YOHS (P2₁/m, no. 11) was studied in r2SCAN+rVV10, where its volume equals 15.3 Å^3/atom.
AcKF₄ (P6̄, no. 174) was studied in r²SCAN, where its volume equals 16.7 Å^3/atom.
Sr₄P₂Te (R3̄m, no. 166) was studied in HSE06, where its volume equals 33.7 Å^3/atom.
Mo₅SiP₂ (I4/mcm, no. 140) was studied in GGA-PBE, where its volume equals 14.1 Å^3/atom.
K₃BP₂ (C2/c, no. 15) was studied in r²SCAN, where its volume equals 29.0 Å^3/atom. In the lab, it shows a volume of 29.20 Å³/atom (diffraction).
Within r²SCAN, ordered Ba₀.₅Ca₀.₅ZrO₃ (R32, no. 155) is found to have a volume of 14.0 Å^3/atom.
Sc2TiO5 (Cc) was studied in r2SCAN+rVV10, where its volume equals 11.5 Å^3/atom.
AlRe₅HfLu₂ (R3̄m, no. 166) was studied in r²SCAN, where its volume equals 17.6 Å^3/atom.
Within r²SCAN, Ni₄CoMn₄Mg (Amm2, no. 38) is found to have a volume of 12.4 Å^3/atom.
Within HSE06, PtNa₂H₆ (Fm3̄m, no. 225) is found to have a volume of 10.9 Å^3/atom.
HfCs₂Se₃ (Cmcm, no. 63) was studied in GGA-PBE, where its volume equals 38.5 Å^3/atom.
Mg₄C₃N₁₂ (R3̄m, no. 166) was studied in r²SCAN, where its volume equals 11.8 Å^3/atom.